Computed values

formula & symmetry & case & theory & remark & result & lab value \\
\hline
AgCuIn4 & Cccm & neutral In vacancy (site 1 of 2), 36-atom cell & DFT-r2SCAN & doubtful & electronic density of states near the Fermi level (within about 0.4 eV) 0.345 states/eV per atom & - \\
ordered Ta$_{0.375}$Nb$_{0.625}$P & Cm & neutral phosphorus vacancy (V$_{P}$) (site 4 of 8), 32-atom cell, from the pure elements & DFT-PBEsol & - & formation enthalpy 4.5 eV & - \\
Zr2Ti2C3 & C2/m & - & DFT-r2SCAN & - & atomic volume 13 Å3/atom & - \\
MgNi$_{5}$(100) slab & Cmmm & 10.7 Å film & DFT-HSE06 & doubtful: it includes the strain energy of another functional's geometry & surface energy 1.3 J/m² & - \\
Zr2VN2 & C2/m & (100) surface, 9.0 Å film & DFT-HSE06 & doubtful: differences from other cells or methods may come from unequal k-meshes, smearings or other settings & max. atomic spin moment m$_{s}$ 2.403 μB & - \\
Al$_{5}$Ba$_{5}$Si & P$\bar{6}$m2 & - & DFT-PBEsol & doubtful & electronic density of states near the Fermi level (within about 0.4 eV) 0.499 states/eV per atom & - \\
Ag$_{2}$GaZn$_{8}$ & C2/m & - & DFT-r2SCAN & - & formation energy from the elements 0.0 eV atom⁻¹ & - \\
CuIr$_{8}$ & I4/mmm & - & PET-OMAD-S (machine-learned potential) & - & bulk modulus B$_{0}$ 350 GPa & - \\
Al$_{2}$Ba$_{3}$Sn$_{2}$ & Immm & - & DFT-r2SCAN & - & cell length a 4.617 Å; b lattice parameter 5.283 Å; c-axis lattice parameter 20.71 Å; theoretical density 4.623 g/cc; average distance from each atom to its closest neighbor 3.092 Å; separation of the closest pair of atoms 2.551 Å & a = 4.594, b = 5.23, c = 20.634 Å (diffraction, on the paper's own axes) \\
FeO$_{6}$Sb$_{2}$ & - & thin (100)-oriented layer, about 9 Å thick, with Se for the outermost O & DFT (LDA) & - & IP 5.5 eV & - \\
Au$_{2}$PdTi(001) slab & Pmmn & 9.9 Å film & DFT (LDA) & - & electronic density of states near the Fermi level (within about 0.2 eV) 0.844 states/eV per atom & - \\
BaPtBi & P-6m2 & - & DFT-r2SCAN & - & cell length a 4.736 Å; c-axis lattice parameter 4.838 Å & - \\
MnGaB & Cmmm & (110) surface, 5.5 Å film & HSEsol & - & calculated E$_{g}$ 0.0 eV & - \\
ordered ZnS$_{0.5}$Se$_{0.5}$ & Pm & phosphorus substituting for selenium (P$_{Se}$) (site 2 of 4), 1 in 8 & PET-OMAD-S (machine-learned potential) & - & substitution energy E$_{sub}$ 1.6 eV & - \\
Al$_{2}$BaS$_{4}$ & - & thin (100)-oriented layer, about 8 Å thick (on the ordered crystal's own axes), with Te for the outermost S & HISS & - & calculated E$_{g}$^dir 3.732 eV & - \\
Al$_{2}$CoLaMg & P4/mmm & nickel substituting for cobalt (Ni$_{Co}$), 1 in 8 & DFT-HSE06 & - & electronic density of states near the Fermi level (within about 0.4 eV) 0.301 states/eV per atom & - \\